formula  space group  system  functional  remark  result  lab value
TaPd  #129  -  MS1  -  theoretical band-gap energy 0.00 eV  -
Nb₂PtAl₃(101̄0) surface  #194  film 9.0 angstroms in thickness  r2SCAN+SOC  -  DOS within ~0.2 eV of E_F 0.616 states/eV per atom  -
Nb2CoAl3  P63/mmc  -  optB86b-vdW  -  DOS within ~0.4 eV of E_F 0.694 states/eV per atom  -
ordered TiTa₀.₅Nb₁.₅(010) surface  #2  film 5.3 angstroms in thickness  GGA-PBEsol  -  work function Φ 3.77 eV  -
epsilon-indium monoselenide  #187  2D sheet, thickness of 2 layers  PBEsol+D3  -  theoretical E_g^dir 1.068 eV  InSe (P-6m2): optical gap = 2.84 eV (film, 1 layer, 300 K, photoluminescence)
MnTi₃C₂As₂  #156  neutral manganese on the arsenic site (next to 6 Ti), 32-site supercell  r²SCAN  -  mean outward relaxation of the nearest neighbours around the defect 0.074 Å; maximum change in position of a host atom 0.085 Å  -
Ba2Au  Fd-3m  (001) surface, 9.9 Å film  r²SCAN  -  surface energy per unit area 0.35 J/m²  -
Y₂Ni₄GeSb₃  #21  -  PBEsol+DMFT  -  largest persistent d-electron local moment in the paramagnet 0.054 μB; maximum short-time (τ = 0) d-shell moment 0.944 μB  -
Lu4NiGa12  Im-3m  Hf substituting for Lu, 1 in 8  BLYP  doubtful: it includes the strain energy of another functional's geometry  substitutional energy 1.03 eV  -
ordered Cd₀.₅Hg₀.₅Te  #156  -  r2SCAN0  -  theoretical maximum bandgap in the neighbourhood of the Fermi energy 1.374 eV; theoretical occupied-unoccupied gap 1.374 eV  -
Pt₃ZnPbSb  #38  -  BLYP  -  DOS within ~0.4 eV of E_F 0.359 states/eV per atom  -
La₂Rh₂In(100) surface  #127  film 3.8 angstroms in thickness  r²SCAN  -  ⟨d_NN⟩ 2.567 Å; slab thickness between the outermost nuclei 3.070 Å; shortest interatomic contact 2.547 Å  -
La5Ga2  Ibam  -  r²SCAN  -  unit-cell parameter a 8.147 Å; unit-cell parameter b 15.28 Å; lattice parameter c 6.835 Å; mass density 6.512 g cm⁻³; ⟨d_NN⟩ 3.205 Å; shortest interatomic contact 3.138 Å  -
CrRhPt14  P4/mmm  neutral Pt vacancy (site 2 of 5), 32-atom cell  GGA-PBEsol  -  DOS within ~0.4 eV of E_F 1.372 states/eV per atom; spin polarization P close to the Fermi level 15.03 %  -
HfPdAgAl  F-43m  Sn substituting for Al, 1 in 8  HSEsol  -  DOS within ~0.4 eV of E_F 0.274 states/eV per atom  -
YTi2Ru3  P4/mmm  -  r²SCAN  -  DOS within ~0.2 eV of E_F 0.345 states/eV per atom  -